First-principles data

crystal & symmetry & case & functional & remark & result & experiment \\
\hline
CuIr2Ta & No. 123 & neutral tantalum-on-copper antisite defect, 32-atom supercell, referenced to the pure elements & r2SCAN+SOC & doubtful: it includes the strain energy of another functional's geometry & formation energy E_f -0.01 eV & - \\
ordered InSe0.5S0.5 & No. 44 & ultrathin sheet, 1 monolayer & HSE06+D3(BJ) & - & IP 6.68 eV & - \\
KCd2F5 & Immm & Br substituting for F (3-fold site), 1 in 20 & PBEsol & - & ΔE_sub 2.59 eV & - \\
ordered MgGa1.5Al0.5O4 & No. 12 & neutral oxygen vacancy (next to 1 Al, 1 Ga and 2 Mg), 28-atom supercell, referenced to the pure elements & optB86b-vdW & doubtful: it includes the strain energy of another functional's geometry & formation energy E_f 5.35 eV & - \\
LaMg2Ca & No. 225 & neutral magnesium-on-calcium antisite defect, periodic cell with 32 atoms & MS0 & - & density of states N(E) averaged over approximately EF ± 0.4 eV 0.782 states/eV per atom & - \\
(010) WTiO5 surface & No. 8 & film 9.4 angstroms in thickness & PBEsol & - & surface energy 0.79 J m-2 & - \\
Ag5SrSe4 & No. 71 & - & HSE06 & doubtful: it includes the strain energy of another functional's geometry & enthalpy of formation -0.51 eV atom⁻¹ & - \\
Ru5CrV6 & No. 71 & - & r2SCAN+rVV10 & - & cell volume per atom 13.0 A^3/atom & - \\
cobalt phosphoselenide (CoPSe) & No. 198 & (001) slab, film 11.0 angstroms in thickness & LDA & doubtful: it includes the strain energy of another functional's geometry & surface energy 1.36 J m-2 & - \\
PdCo4Zr & No. 216 & neutral interstitial carbon, 24-atom supercell, referenced to the pure elements & r²SCAN & - & formation energy E_f 1.68 eV & - \\
(110) Cs3BP2 surface & No. 15 & film 6.6 angstroms in thickness & HSE06 & - & calculated minimum direct band gap 1.593 eV & - \\
Zn5CdSe4Te2 & No. 8 & - & ωB97X & - & calculated widest gap in the density of states around EF 6.087 eV; calculated electronic gap between occupied and empty levels 6.087 eV & - \\
Nb2PdSe6 & No. 12 & - & HISS & - & calculated electronic band gap 0.00 eV & - \\
(010) Al6WNb surface & No. 12 & film 9.7 angstroms in thickness & AM05 & doubtful: it includes the strain energy of another functional's geometry & surface energy 2.06 J m-2 & - \\
PdAu2 & R-3m & (11-20) surface, 7.1 Å film & r²SCAN & doubtful & density of states N(E) averaged over approximately EF ± 0.2 eV 0.512 states/eV per atom & - \\
titanium monoselenide (TiSe) & No. 187 & (11-20) slab, film 8.4 angstroms in thickness & PBEsol & - & E_vac − EF 3.81 eV & - \\
Hf2TaAlC3 & R3m & - & PBEsol & - & density of states N(E) averaged over approximately EF ± 0.4 eV 0.367 states/eV per atom & - \\
Ga4P3As & Pm & neutral As interstitial, 32-atom cell & PBEsol & doubtful & total spin moment per cell 0.333 Bohr magnetons; maximum atom-resolved spin moment 0.080 Bohr magnetons & - \\
ordered Hg0.5Zn0.5S & - & slab model of the (11-20) surface, approximately 8 Å thick, indexed in the ordered unit cell, with Te on the outermost S sites & PBEsol & - & mean nearest-neighbour distance 2.373 Å; thickness t measured between outermost atomic centres 7.555 Å; separation between a replacement atom and the closest atom in the rest of the thin film 2.571 Å & - \\
γ-magnesium orthogermanate & - & lead substitutional on magnesium, 1/16 substitution & PBEsol & - & ΔE_sub 6.03 eV & - \\
(001) Al8In surface & No. 139 & film 6.0 angstroms in thickness & vdW-DF2 & doubtful: it includes the strain energy of another functional's geometry & surface energy 0.46 J m-2 & - \\
GaAlS3 & Cmc21 & neutral Al vacancy, 30-atom cell & TASK & - & calculated widest gap in the density of states around EF 3.277 eV; calculated electronic gap between occupied and empty levels 0.000 eV & - \\
tin monosulfide (SnS) & No. 87 & - & LDA & - & calculated electronic band gap 1.18 eV & SnS (orthorhombic (GeS-type, Pnma)): band gap = 1.09 eV (single crystal, 300 K, optical absorption) \\
MgHf2In3 & P4/mmm & (110) surface, 8.8 Å film & r²SCAN & - & E_vac − EF 3.97 eV & - \\